Calculated properties

## cubic perovskite SrZrO3
PBE0 results
atomic volume: 14 Å^3/atom
observed: SrZrO3 (Pnma): volume = 13.79 Å³/atom (diffraction)

## intermetallic ZrMo2Al4 (space group I4/mmm), (001)-oriented surface
DFT (r2SCAN) results
surface formation energy: 2.2 J m-2

## SrSnGeO5 (space group C2/c)
r2SCANh results
remark: without LO-TO splitting
ω_max(Γ): 854 1/cm

## CaNiGe2 (calcium nickel germanide) (space group Cmcm)
DFT (r2SCAN) results
atomic volume: 18 Å^3/atom

## wurtzstannite Cu2CdGeS4
harmonic phonons in HSE06 (as a correction to r2SCAN's) results
average phonon frequency (HSE06): 201 1/cm
harmonic ZPVE at the HSE06 level: 37.3 meV per atom
HSE06 frequency of the lowest cell-doubling zone-boundary mode (imaginary modes shown as negative): 46 1/cm
highest HSE06 phonon frequency: 413 1/cm
HSE06 rms displacement of Ge along one axis at 0 K: 0.0401 Å
HSE06 mean force constant of Ge: 259 N/m

## Y6Se2S3 (space group C2/m)
r2SCAN+rVV10 results
atomic volume: 24 Å^3/atom

## Zr3AlO (zirconium aluminum oxide) (space group Cmcm)
DFT (r2SCAN) results
G: 82 GPa
Young's modulus: 207 GPa

## NaMnCl4 (sodium manganese chloride) (space group P2/c)
r2SCAN+rVV10 results
bulk modulus B: 27 GPa

## CaY (space group R-3m)
phonons alone in PBEsol, at 300 K results
electron λ_mfp(300 K): 3.4 nm

## Ir2Au (space group P-3m1), (01-11) surface
DFT (r2SCAN) results
electron work function: 5.5 eV

## Tl2SnO3 (thallium tin oxide) (space group Pnma)
DFT (r2SCAN) results
mass density: 9.10 g/cm3
energy relative to competing phases: -27 meV per atom
cohesive energy: 3.95 eV per atom

## Gd2Mo3O12 (space group C2/c)
r2SCAN+U with the gap of HSE06, with independent particles results
optical constant k of the film at 365 nm: 0.00
365 nm refractive index (RI) of the film: 2.31

## MgAl2SiN4 (space group I-42m)
r2SCAN+rVV10 results
net spin moment: 0.0 μ_B/atom

## CuHg2GaSe4 (copper mercury gallium selenide) (space group I-4)
hybrid DFT (HSE06) results
calculated smallest direct gap: 0.49 eV

## Ba4SiAs4 (space group P-43n)
r2SCAN+rVV10 results
bulk modulus B: 42 GPa

## CaAl2Se2S2 (space group R-3m)
r2SCAN+rVV10 results
splitting between the lowest and next conduction bands at the conduction band minimum: 0.48 eV
minimum energy spacing between the highest and second-highest valence bands near the band edge: 0.00 eV
minimum eigenvalue of the hole effective-mass tensor: 1.12 mₑ
depth of the highest opposite-spin valence state below the valence band maximum: 0.00 eV
energy separation to the next band at the valence band maximum: 0.00 eV

## Co3Al3Si4 (cobalt aluminum silicide) (space group Im-3m)
DFT (r2SCAN) results
atomic volume: 13 Å^3/atom

## Ca3Ga2Ge4O14 (space group C2)
Slack's formula on r2SCAN's elastic constants results
Slack-model lattice thermal conductivity κ_L at 300 K: 2.0 W/(m·K)

## intermetallic La3Mn4Sn4 (space group Immm)
DFT (r2SCAN) results
site magnetic moment (max.): 4.05 μ_B
J_s: 0.00 T
Fermi-level spin polarization magnitude: 0.00 %
E(lowest non-FM order) − E(FM): -109 meV per magnetic atom

## NaZn2InTe4 (sodium zinc indium telluride) (space group I-42m)
DFT (r2SCAN) results
maximum directional lattice thermal conductivity at 300 K from the Boltzmann transport equation with r2SCAN: 2.21 W/(m·K)

## Ag2HgSI2 (space group Cmc21), (310)-oriented surface
r2SCAN+rVV10 results
surface formation energy: 0.2 J m-2

## Ba3MgTa2O9 (space group P-3m1)
hybrid DFT (HSE06) results
calculated E_g: 4.9 eV

## CuGaSiSe4 (space group I-4)
hybrid DFT (HSE06) results
enthalpy of formation: -0.6 eV per atom

## Ti2Pt (space group I4/mmm)
DFT (r2SCAN) results
enthalpy of formation: -0.8 eV per atom

## TbMnSi (terbium manganese silicide) (space group P4/nmm), wavelength: 633, thickness: 10
r2SCAN, for the best-conducting or the mean polarisation results
remark: above a zero of ε1 at 0.13 eV that is too damped to count
lowest plasmon energy (best-conducting or mean polarization): 15.62 eV

## Nb6InSb (niobium indium antimonide) (space group Pm-3)
DFT (r2SCAN) results
bulk modulus B: 169 GPa

## AgInSnSe4 (space group I-4)
r2SCAN+rVV10 results
frequency of the lowest-lying optic mode at the zone centre: 44 1/cm
maximum vibrational wavenumber: 248.9 1/cm

## Fe2P-type Pt2Ge
r2SCAN, intrinsic part, bands filled at 300 K results
r2SCAN spin Hall conductivity with spin polarization parallel to the spin current: 197 ħ/e S/cm
spin-Hall conductivity (SHC) at the r²SCAN level: 224 ħ/e S/cm

## BiTiNbO6 (bismuth titanium niobium oxide) (space group P1)
r2SCAN+rVV10 results
mass density: 6.19 g/cm3
energy relative to competing phases: 16 meV per atom
cohesive energy: 6.16 eV per atom

## PtSi3P2 (space group P1)
r2SCAN+rVV10 results
atomic volume: 17 Å^3/atom

## intermetallic SrMg2Zn4 (space group Immm)
r2SCAN, for the best-conducting or the mean polarisation results
lowest plasmon energy (best-conducting or mean polarization): 11.63 eV

## CdInAsS (space group R3m), compare: mixture
RPBE results
RPBE equilibrium volume: 28.97 Å^3/atom
E_form (GGA-RPBE): -0.421 eV per atom